Simulation summary

- Ni5Al3 (Cmmm), +3% (010) biaxial strain: HSE06 hybrid DFT volume 11.6 Å^3/atom
- Ag2PbSiS2Se2 (Fmm2): DFT-LDA (remark: without LO-TO splitting) top zone-centre optical mode 507 1/cm
- K5AuBi2 (R-3m): r2SCAN meta-GGA (remark: without LO-TO splitting) top zone-centre optical mode 143 1/cm
- fluorite-type barium difluoride: DFT (PBEsol) average lattice thermal conductivity at 300 K 6.682 W/mK, lattice thermal conductivity (κxx + κyy + κzz)/3 at 300 K with one isotope per element 6.697 W/mK [expt.: thermal conductivity 11.3 W/(m K) (single crystal, 303 K)]
- MgZrAu2Si2 (P-6m2): MACE-MPA-0 (machine-learned potential) (remark: without LO-TO splitting) top zone-centre optical mode 269 1/cm
- CsGaC2S6 (R-3): r2SCAN meta-GGA hole effective mass mh* harmonically averaged over directions 1.388 mₑ
- Li2GaRhO4 (P2/m): SevenNet-0 (machine-learned potential) (remark: without LO-TO splitting) top zone-centre optical mode 511 1/cm
- lithium triniobate (C2/c): r2SCAN meta-GGA mean clamped-ion dielectric constant 5.193, directionally averaged long-wavelength refractive index 2.279
- ThSi2-type YSi2 (I41/amd), -1.5% uniaxial strain along [100]: r2SCAN+D3(BJ)-ATM+SOC volume 18.9 Å^3/atom [expt.: unstrained YSi2 (P6/mmm): volume 17.71 Å³/atom (diffraction)]
- Ba2Mg2P2O (I4/mmm): DFT (PBEsol) elastic stiffness c33 64.85 GPa, elastic stiffness c44 21.91 GPa, Poisson's ratio (Voigt–Reuss–Hill average) 0.207, longitudinal wave speed cL in a polycrystal 4.582 km s⁻¹, speed of sound (shear waves, polycrystal) 2.784 km s⁻¹, Debye temperature from elastic constants 327.2 K
- AgIn2Sn (P4mm): DFT (PBEsol) (remark: without LO-TO splitting) top zone-centre optical mode 118 1/cm
- ZnCd2C3N6 (C2/m), -1% (010) biaxial strain: DFT (PBEsol) εs 13.3
- chalcopyrite-type CuPN2: DFT (PBEsol) volume 9.5 Å^3/atom
- krypton (P6_3/mmc), at 3 GPa: rVV10 volume 33.1 Å^3/atom
- gamma-InSe (R3m), -1% uniaxial strain along [1-100]: HSE06+D3 unit cell dimension c 25.79 Å, mass density 5.372 g/cm3, average nearest-neighbor distance 2.632 Å, minimum distance from Se to its nearest neighbors 2.632 Å, distance from Se to its farthest first-shell neighbor 2.638 Å, average transverse strain 0.187 % [expt.: unstrained InSe (rhombohedral, R3m): density 5.59 g/cm³; unstrained InSe (γ-3R, R3m): a = 4, c = 24.946 Å (single crystal)]
- Mg2Ti3Ag (P4/mmm): optB88-vdW (remark: doubtful: it relaxed to a cell whose proportions differ from the given one's by over 8%) heat of formation 0.22 eV per atom